DFT results

Q: What does PET-OMAD-S (machine-learned potential) give for NbP (P-6m2)?
A: The formation energy is -1.09 eV/atom.

Task: estimate the GGA-PBEsol result for Nb5MoCN5 (P3m1) (external pressure of 8 GPa).
Answer: calculated band gap 0.00 eV

Q: What does HSE06 give for Co3Se4 (C2/m)?
A: The maximum atom-resolved spin moment is 1.150 Bohr magnetons.

Task: estimate the TPSS result for Sr2InTaO6 (C2/m).
Answer: calculated band gap 3.99 eV
In experiments on Sr2InTaO6 (P21/c), the band gap is 3.84 eV (powder, diffuse reflectance).

Q: What does GGA-PBEsol give for marcasite-type FeP2 (Pnnm) ((001) plane strained biaxially by +3%) (remark: doubtful: the gap is so narrow that the bands may be inverted)?
A: The directionally averaged hole effective mass (harmonic mean) is 3.709 m₀.

Task: estimate the WC result for HfZrSiN3 (P3m1).
Answer: electronic DOS in a window of about ±0.2 eV centered on the Fermi energy 0.340 states/eV per atom

Q: What does r²SCAN give for NiRbI3 (P6_3/mmc)?
A: The net magnetic moment μ is 0.40 μB per atom.

Task: estimate the GGA-PBE result for a nanosheet of SnHfSeS3 (uniaxial strain of +1% parallel to the shortest primitive vector).
Answer: E_vac − EF 6.44 eV

Task: estimate the MACE-MPA-0 (machine-learned potential) result for Nd2O2S (P-3m1).
Answer: formation energy -3.19 eV/atom
As measured, it has a formation enthalpy of -3.594 eV/atom (powder, average of compiled experimental values).

Q: What does GW (G₀W₀@PBE) give for GeSiO4 (Cmmm) (at 8 GPa)?
A: The calculated Eg^dir is 5.575 eV.

Q: What does PET-OMat-S (machine-learned potential) give for ordered AlP0.5As0.5 (R3m) ((0001) plane strained biaxially by +3.6%)?
A: The elastic strain energy is 28.07 meV per atom and the average of the two in-plane principal stresses (tension taken as positive) is 5.349 GPa.

Task: estimate the LDA result for C (Fd-3m) (+1% biaxial strain in the (001) plane).
Answer: calculated band gap 3.88 eV
Experimentally, unstrained C (diamond, Fd-3m) has a band gap of 5.47 eV.

Task: estimate the GGA-PBE result for HfSiCSn (R3m) (external pressure of 3 GPa).
Answer: unit-cell edge length a 3.224 Å, cell parameter along the c axis 47.32 Å, ρ 7.889 g/cc, average nearest-neighbor distance ⟨dNN⟩ 2.255 Å and mean distance between the Hf site and its first-shell neighbors 3.024 Å

Q: What does WC give for LaCsCl4 (R-3m)?
A: The lowest ω_opt(Γ) (< 0 if imaginary) is 42.75 1/cm.

Q: What does rigid-ion Morse (force field) give for ZrSc2SrO6 (R32) (remark: without LO-TO splitting)?
A: The ω_max(Γ) is 843 1/cm.

Q: What does r²SCAN give for Ga3P2As (Cm) (Imm2 configuration)?
A: The calculated band gap is 1.79 eV.